Simulation summary

| formula | space group | system | expt. | method | result |
|---|---|---|---|---|---|
| Ge3Si3N8 | C2 | +0.8% biaxial strain in the (001) plane | - | DFT (PBEsol) | lattice constant a 9.444 Å; lattice constant b 6.694 Å; lattice constant c 6.590 Å; density 4.656 g/cm³; mean distance to the nearest neighbour 1.769 Å; shortest distance from N to its first shell of neighbours 1.734 Å |
| NaScSe2O6 | Pnma, orthorhombic | applied [010]–[100] shear of +4.5% | - | PET-MAD-S 1.6 (machine-learned potential) | energy relative to the unstrained cell -1.117 meV/atom; shear stress 0.692 GPa |
| InGaAlP3 | Cm | +1% uniaxial strain along [010] | - | DFT (PBEsol) | volume 21.9 Å³ per atom |
| L12 ThRh3 | - | - | - | DFT (PBEsol) | elastic constant C44 96.59 GPa; Poisson's ratio (Hill average) 0.306; longitudinal speed of sound in a polycrystal 4.832 km/s; transverse speed of sound in a polycrystal 2.553 km/s; elastic Debye temperature 331.4 K |
| antifluorite rubidium selenide | Fm-3m, cubic | - | - | HSE06@PBE | calculated smallest direct gap 2.956 eV |
| rutile titanium dioxide | P42/mnm, tetragonal | - | bulk modulus 203 GPa (rutile, powder, isothermal, K' assumed 4, cubic anvil press XRD) | DFT (PBEsol) | bulk modulus 227 GPa |
| ScCu2InO4 | C2/m | - | - | PBE+D2 | calculated smallest direct gap 1.272 eV |
| AuAsP2O7 | C2, monoclinic | - | - | DFT (PBEsol) | volume 12.7 Å³ per atom |
| Sn2AsBr | Amm2, orthorhombic | pressure: 0.5 GPa | - | rVV10 | volume 28.7 Å³ per atom |
| NaLiNb2O6 | R3, rhombohedral | ε_[0001] = -1.6%, uniaxial | - | GLLB-SC | hole mass (harmonic mean over directions) 3.823 m_e |
| BiSbO4 | Cmmm | at 8 GPa | BiSbO4 (C2/c) at ambient pressure: volume 12.86 Å³/atom (293 K, diffraction) | DFT (PBE) | volume 14.0 Å³ per atom |
| Hf3Nb3Al6C10 | P-3m1 | - | - | AM05 | calculated band gap 0.00 eV |
| La3Ti2AlO9 | P4/mmm, tetragonal | biaxial ε∥ = +1%, (100) plane | - | DFT (LDA) | density of states within about 0.4 eV of the Fermi level 0.264 states/eV per atom |
| Pt4Pd3NiSi8 | Pm, monoclinic | biaxial ε∥ = +3%, (001) plane | - | DFT (r2SCAN) | density of states within about 0.4 eV of the Fermi level 0.288 states/eV per atom; mean in-plane stress, positive in tension 7.616 GPa |
| CeSnO4 | C2/c | - | - | DFT (PBEsol) | energy of formation -2.57 eV per atom |
| InAlO3 | - | isolated sheet | - | HSEsol | calculated band gap 1.97 eV |